Calculated properties

According to DFT-PBEsol, CHfN4V4 (R3m) has an atomic volume of 9.1 Å3/atom.
At the DFT-PBEsol level, CdS2SeZn2 (I-4m2) (+1% uniaxial strain along [100]) shows a lattice parameter c of 16.84 Å, a ρ of 4.831 g cm⁻³, an average nearest-neighbor distance of 2.390 Å, a distance from zinc to the closest atom in its first coordination shell of 2.345 Å, a first-shell Zn bond distance (max.) of 2.439 Å and a ⟨ε_⊥⟩ of -0.319 %.
According to GW (G0W0 from PBE), GeSc2Se2Te2 (Imm2) (remark: doubtful: the step to a band edge, which was taken from another method's bands, may not hold here) has a calculated lowest direct band-gap energy E_dir of 1.129 eV.
At the DFT-PBE level, ordered Ta0.5Nb0.5N (P-6) shows an elastic constant C33 of 629.4 GPa, an elastic constant C44 of 178.8 GPa, a Hill-averaged Poisson ratio of 0.251, a longitudinal sound velocity v_l (polycrystalline) of 6.987 km/s, a v_t (polycrystal) of 4.027 km/s and a Debye temperature derived from elastic moduli of 588.1 K.
According to DFT (r2SCAN), RbK5Mn2O7 (Pc) has a largest local magnetic moment (spin contribution) of 2.940 μ_B.
According to DFT-PBE, Pb3S2Se3TeZn3 (P31m) has a reciprocal of the direction-averaged inverse hole effective mass of 0.688 m₀.
According to SCAN, MgCu2-type Zn2Zr (at 6 GPa) has an atomic volume of 15.5 Å3/atom. Measurements on Zn2Zr (Fd-3m) at ambient pressure find a volume of 16.86 Å³/atom (diffraction).
At the DFT-PBEsol level, C36 NbCo2 (P63/mmc) (+1.6% uniaxial strain along [1-100]) shows a mean density of states in a window of roughly ±0.4 eV centred on E_F of 1.503 states/eV per atom, an E_strained − E_unstrained of 3.149 meV atom⁻¹ and a σ (uniaxial, tension positive) of 5.213 GPa.
At the DFT-PBE level, ordered Zn0.5Hg0.5Se0.5Te0.5 (Pmm2) shows a first-shell Te bond distance (max.) of 2.838 Å.
According to PBE+D3, Sb2S3 (R-3m) (-1.5% biaxial strain in the (0001) plane, other dimensions held) has a calculated energy gap of 0.17 eV. Measurements on unstrained Sb2S3 (orthorhombic) find a band gap of 1.7 eV (0 K, approximate).
According to GFN1-xTB (tight binding), CGeSi2 (P-4m2) (+2% biaxial strain in the (001) plane, other dimensions held) has a mean density of states in a window of roughly ±0.2 eV centred on E_F of 0.078 states/eV per atom, an E_strained − E_unstrained of 11.19 meV atom⁻¹ and an avg. in-plane stress (+ = tension) of 5.334 GPa.
At the DFT (r2SCAN) level, Pb3Zn (Fm-3m) shows an atomic volume of 27.8 Å3/atom.
At the WC level, Fe2Ni (I4/mmm) (at 4.5 GPa) shows a net magnetization of 1.82 μB per atom.
At the MACE-MPA-0+D3(BJ) (machine-learned potential) level, Al2Ga2O8Si (Cm) (+0.75% biaxial strain in the (001) plane) shows an atomic volume of 10.2 Å3/atom.
At the DFT-PBEsol level, MgO2Sn (R-3m) shows an atomic volume of 12.5 Å3/atom.
At the hybrid DFT (HSE06) level, a 2D sheet of BrPZn2 shows a calculated lowest direct band-gap energy E_dir of 1.233 eV.
At the DFT-PBE level, CuPt-ordered GaAlAs2 (R3m) shows an atomic volume of 23.6 Å3/atom.
According to DFT-PBE, EuSrHfZrO6 (F-43m) has an a-axis lattice constant of 8.305 Å, a ρ of 7.018 g cm⁻³, an average nearest-neighbor distance of 2.243 Å, a distance from zirconium to the closest atom in its first coordination shell of 2.086 Å and a first-shell Zr bond distance (max.) of 2.086 Å.
At the GFN1-xTB (tight binding) level, Nb (niobium metal) (Im-3m) shows an atomic volume of 19.1 Å3/atom. When it is measured, the volume is 17.98 Å³/atom (diffraction).
At the EAM (force field) level, Co11Pd3 (P3m1) (+2.4% biaxial strain in the (0001) plane) shows an atomic volume of 12.4 Å3/atom.
At the DFT-PBEsol level, In2GaSb3 (P3m1) (-3% uniaxial strain along [0001]) shows a mean density of states in a window of roughly ±0.2 eV centred on E_F of 0.041 states/eV per atom, an E_strained − E_unstrained of 6.889 meV atom⁻¹ and a σ (uniaxial, tension positive) of -2.189 GPa.
At the PW91 level, ordered Sn0.25Ge0.75Se0.5S0.5 (Pm) (+3% biaxial strain in the (001) plane, other dimensions held) shows a CBM effective mass of 0.30 m₀.
At the GLLB-SC level, spinel tin(IV) nitride (remark: doubtful) shows a reciprocal of the direction-averaged inverse hole effective mass of 0.912 m₀.
According to PET-OMat-S (machine-learned potential), Ba2Cl2KP (P-6m2) has a lowest ω_opt(Γ) (< 0 if imaginary) of 43.34 cm⁻¹.